Q: What does DFT-LDA give for MoW₂S₆ in Cm, #8?
A: The theoretical electronic band gap is 0.92 eV.

Task: estimate the evGW@r2SCAN result for delafossite silver gallate in R3̄m, #166 ([11̄00]–[112̄0] shear strain: +6.75%).
Answer: theoretical electronic band gap 2.24 eV
Experimentally, unstrained AgGaO2 (α, delafossite, R-3m) has a band gap of 2.38 eV.

Q: What does r²SCAN give for GeSb₂Se₂Te₂ in R3̄m, #166 ((101̄0) in-plane biaxial strain of +1%)?
A: The theoretical electronic band gap is 0.00 eV.

Q: What does HSE give for Cd₂NiCo in P4/mmm, #123?
A: The theoretical electronic band gap is 0.00 eV.

Task: estimate the HSE result for W2O2I3Br5 in P1.
Answer: theoretical electronic band gap 1.00 eV

Task: estimate the GW (G0W0 from r2SCAN) result for Be₄Na₄AsP₃ in I4mm, #107 (at 6 gigapascals).
Answer: theoretical electronic band gap 2.53 eV

Q: What does rev-vdW-DF2 give for La2AlSi in Pmc21?
A: The theoretical electronic band gap is 0.00 eV.

Task: estimate the HSE result for Ni₂Al₃ in Immm, #71 ((100) in-plane biaxial strain of -2%) (remark: doubtful: it relaxed to a cell whose proportions differ from the given one's by over 8%).
Answer: theoretical electronic band gap 0.00 eV

Task: estimate the DFT-LDA result for WInScO₆ in P3̄1c, #163.
Answer: theoretical electronic band gap 2.57 eV

Task: estimate the MN12-SX result for Al₅Mn in P6̄2m, #189.
Answer: theoretical electronic band gap 0.00 eV

Q: What does PBEsol+DMFT give for SnNiPtLa in R3m, #160?
A: The theoretical electronic band gap is 0.00 eV.

Task: estimate the rSCAN result for ordered Cd₀.₂₅Zn₀.₇₅S in P4̄m2, #115 (keeping the CdZn₃Se₄ lattice).
Answer: theoretical electronic band gap 1.63 eV
Experiment gives Cd0.25Zn0.75S (alloy, P63mc) a band gap of 3.2 eV (film, optical absorption).

Task: estimate the GGA-PBEsol result for Cu₂AgTi in Fm3̄m, #225.
Answer: theoretical electronic band gap 0.00 eV

Q: What does HSE give for W₂Ti₂GeSi in P4mm, #99?
A: The theoretical electronic band gap is 0.00 eV.

Q: What does HSEsol give for cadmium indium oxide in P4̄2m, #111?
A: The theoretical electronic band gap is 2.06 eV.

Task: estimate the DFT-LDA result for Bi₆Sn₄AuAg in P1, #1.
Answer: theoretical electronic band gap 0.00 eV